Simulation summary

intermetallic RuSn₂ (I4/mcm), Y dopant on a Ru site, on 1 of 8 sublattice sites by DFT-PBEsol -> substitution energy -0.3 eV
monoclinic ScOF (P21/c) by DFT-r2SCAN -> volume 12 Å³ per atom [experiment: volume = 11.46 Å³/atom (diffraction)]